Formula  Space group  Theory  Result  experimental value
CuInTe2  I-42d  HSE06 hybrid DFT  theoretical direct band gap 1.02 eV; theoretical energy gap including spin-orbit interaction 0.77 eV; theoretical lowest direct energy gap with spin–orbit effects 0.77 eV  band gap = 0.98 eV, band gap = 0.96 eV (chalcopyrite, 300 K)
ZrTa2Nb  P4/mmm  r2SCAN meta-GGA  Zr 4d partial density of states at the Fermi level per eV per Zr atom 1.18; Ta 5d partial density of states at the Fermi level per eV per Ta atom 1.27; Nb 4d partial density of states at the Fermi level per eV per Nb atom 0.93  -
Ti6TaIn  R-3m  r2SCAN meta-GGA  product of resistivity and electron mean free path along the least favourable axis 21.9 ×10⁻¹⁶ Ω m²; spin polarization P of the electric current -2 %  -
SrPt2SnBi  P21/m  r2SCAN+rVV10  Sr-site V_zz 3.28 ×10²¹ V/m²; electric field gradient asymmetry η at the strontium nucleus 0.69; magnitude of the Sr quadrupole coupling constant 24.2 MHz; highest Sr NQR frequency 3.88 MHz; Sn-site V_zz -7.43 ×10²¹ V/m²; electric field gradient asymmetry η at the tin nucleus 0.44  -
Cs2VAs2  Ibam  r2SCAN+rVV10  net magnetic moment μ 0.00 μB/atom  -
CaYAgAl  F-43m  r2SCAN meta-GGA  electronic density of states at the Fermi level N(E_F) 0.58 per eV per atom  -
NaLiAl2Te4  I-4  r2SCAN+rVV10  electron effective mass for density of states calculations 0.54 m_0; conduction-band effective DOS at 300 K 1e+19 cm^-3; energy separation between the two lowest conduction bands 0.20 eV; m_h 0.86 m_0; hole DOS effective mass 0.86 m_0; effective density of states in the valence band at 300 K 2e+19 cm^-3  -
LuPdSn  P-62m  r2SCAN meta-GGA  imaginary part of the interband dielectric function at 0.5 eV 18; imaginary part of the interband dielectric function at 0.75 eV 7.9; imaginary part of the interband dielectric function at 1 eV 19; imaginary part of the interband dielectric function at 1.25 eV 37; imaginary part of the interband dielectric function at 1.5 eV 30; imaginary part of the interband dielectric function at 2 eV 18  -